Simulation summary

We ran rSCAN on YSc2N3 in P-3m1 and found that its computed E_g is 0.3 eV.

When HfSnO4 in Cmmm (-0.8% biaxial strain in the (100) plane) is calculated with PBE0@PBE, the computed E_g is 4.7 eV.

We ran r2SCAN+D3(BJ) on W2Se3S in R3m and found that its ρ is 8.838 g/cc, its mean nearest-neighbour distance is 2.475 Å, its a-axis length is 6.536 Å and its length of lattice vector c is 19.40 Å.

We ran SCAN on TaSe4 in P4/mcc and found that its formation energy per atom is -0.5 eV atom⁻¹.

Experiment gives CdS (P63mc) a band gap of 2.58 eV (at 1.3 K). We ran r2SCAN on rock-salt CdS in Fm-3m and found that its computed E_g is 0.6 eV.

We ran PBEsol on TaWRu3Co3 in P4mm (+0.75% equibiaxial strain in (001)) and found that its volume is 13 Å^3/atom.

When CdAs in Pbca (+0.8% equibiaxial strain in (001)) is calculated with PBEsol, the strain energy is 0.758 meV atom⁻¹ and the average in-plane stress (tensile positive) is 0.810 GPa.

When CdSeO4 (cadmium selenate) in Cmcm is calculated with PBE, the ρ is 4.656 g/cc, the mean nearest-neighbour distance is 1.767 Å, the a-axis length is 5.693 Å, the lattice parameter b is 8.684 Å, the length of lattice vector c is 7.368 Å and the Cd-site bond length averaged over the 6 nearest neighbours is 2.338 Å.